[SevenNet-0 (machine-learned potential)] Hf3ZrSe8 [P-4m2] (remark: without LO-TO splitting): highest zone-center phonon frequency = 188 cm-1
[r2SCAN] CdZnSeTe [Pmm2], -2.4% biaxial strain parallel to (100) (remark: without LO-TO splitting): highest zone-center phonon frequency = 193 cm-1
[PBE+D3(BJ)] WMo3S8 [Pmm2] (remark: without LO-TO splitting): highest zone-center phonon frequency = 467 cm-1
[PBEsol] In3AsSb2 [Imm2], -0.75% strain applied along the [100] axis (remark: without LO-TO splitting): highest zone-center phonon frequency = 209 cm-1
[PBEsol] cubic AlAs, +0.75% strain applied along the [111] axis (remark: without LO-TO splitting): highest zone-center phonon frequency = 352 cm-1; vs expt.: unstrained AlAs (zinc blende, F-43m): highest zone-centre phonon 363 cm⁻¹ (Raman)
[PET-MAD-S 1.6 (machine-learned potential)] MgHgZn3Se5 [R3m] (remark: without LO-TO splitting): highest zone-center phonon frequency = 321 cm-1
[PET-OMat-S+D3(BJ) (machine-learned potential)] 2H-WSe2, +1.2% biaxial strain parallel to (0001) (remark: without LO-TO splitting): highest zone-center phonon frequency = 302 cm-1; vs expt.: unstrained WSe2 (P63/mmc): highest zone-centre phonon 310 cm⁻¹ (resonant Raman scattering)
[EAM (force field)] Cu2NiAg [F-43m] (remark: without LO-TO splitting): highest zone-center phonon frequency = 213 cm-1
[PET-OMAD-S (machine-learned potential)] Sc3In2BN6 [P3m1] (remark: without LO-TO splitting): highest zone-center phonon frequency = 670 cm-1
[SevenNet-l3i5 (machine-learned potential)] NaCl-type YAs, keeping the YP lattice (remark: without LO-TO splitting): highest zone-center phonon frequency = 192 cm-1
[PET-OMat-S (machine-learned potential)] Cs2LiSbI6 [P4/mmm] (remark: without LO-TO splitting): highest zone-center phonon frequency = 154 cm-1
[MACE-MPA-0 (machine-learned potential)] W2MoSi6 [C222], -1% strain applied along the [001] axis (remark: without LO-TO splitting): highest zone-center phonon frequency = 445 cm-1
[r2SCAN+D3(BJ)] PaOBr3 [C2/m] (remark: without LO-TO splitting): highest zone-center phonon frequency = 579 cm-1
[SevenNet-0 (machine-learned potential)] NiCuAl2 [Cm] (remark: without LO-TO splitting): highest zone-center phonon frequency = 321 cm-1
[PET-OMat-S (machine-learned potential)] NbWCN [Pmm2] (remark: without LO-TO splitting): highest zone-center phonon frequency = 663 cm-1
[PET-OMat-S (machine-learned potential)] La3In4Cl [I4/mcm] (remark: without LO-TO splitting): highest zone-center phonon frequency = 186 cm-1
[PET-OMat-S (machine-learned potential)] RbLi2SrSe4 [I4mm] (remark: without LO-TO splitting): highest zone-center phonon frequency = 427 cm-1
[PET-MAD-S 1.6 (machine-learned potential)] Pb2SeTe [R-3m], +1% biaxial strain parallel to (0001) (remark: without LO-TO splitting): highest zone-center phonon frequency = 120 cm-1
[SevenNet-l3i5 (machine-learned potential)] SnSi4C5 [I-4] (remark: without LO-TO splitting): highest zone-center phonon frequency = 745 cm-1
[CHGNet 0.3.0 (machine-learned potential)] Ni2TeO [P4/mmm] (remark: not the ground state; without LO-TO splitting): highest zone-center phonon frequency = 353 cm-1
[SevenNet-l3i5 (machine-learned potential)] AsSbSe3, 2D slab (remark: without LO-TO splitting): highest zone-center phonon frequency = 239 cm-1
[Tersoff (force field)] Ge3Si5 [P3m1], -1.5% biaxial strain parallel to (0001), zero out-of-plane strain (remark: without LO-TO splitting): highest zone-center phonon frequency = 535 cm-1
[PBEsol] GeSi2 [C2/m], +1.5% biaxial strain parallel to (001) (remark: without LO-TO splitting): highest zone-center phonon frequency = 486 cm-1
[PBE] VTe2, 2D slab (remark: without LO-TO splitting): highest zone-center phonon frequency = 287 cm-1
[MACE-MPA-0 (machine-learned potential)] CuCo7 [P4/mmm] (remark: without LO-TO splitting): highest zone-center phonon frequency = 243 cm-1
[r2SCAN] TaMoW2 [F-43m] (remark: without LO-TO splitting): highest zone-center phonon frequency = 233 cm-1
[PBE] galena (PbS) [Fm-3m], +0.5% biaxial strain parallel to (001) (remark: without LO-TO splitting): highest zone-center phonon frequency = 51 cm-1; vs expt.: unstrained PbS (Fm-3m): highest zone-centre phonon 65.04 cm⁻¹ (300 K, zone-centre TO phonon)
[PBE] wurtzite InAs, -1.5% biaxial strain parallel to (0001) (remark: without LO-TO splitting): highest zone-center phonon frequency = 207 cm-1; vs expt.: InAs (P63mc): highest zone-centre phonon 217.2 cm⁻¹ (nanostructure, 78 K, Raman scattering)
[PBEsol] hcp Cu (remark: without LO-TO splitting): highest zone-center phonon frequency = 260 cm-1
[EAM (force field)] FeCo2Pt [Cm] (remark: without LO-TO splitting): highest zone-center phonon frequency = 288 cm-1
[PBE] yavapaiite-type BaSnP2O8 (remark: without LO-TO splitting): highest zone-center phonon frequency = 1129 cm-1
[CHGNet 0.3.0 (machine-learned potential)] MgCd3Sn4O8 [P3m1] (remark: without LO-TO splitting): highest zone-center phonon frequency = 445 cm-1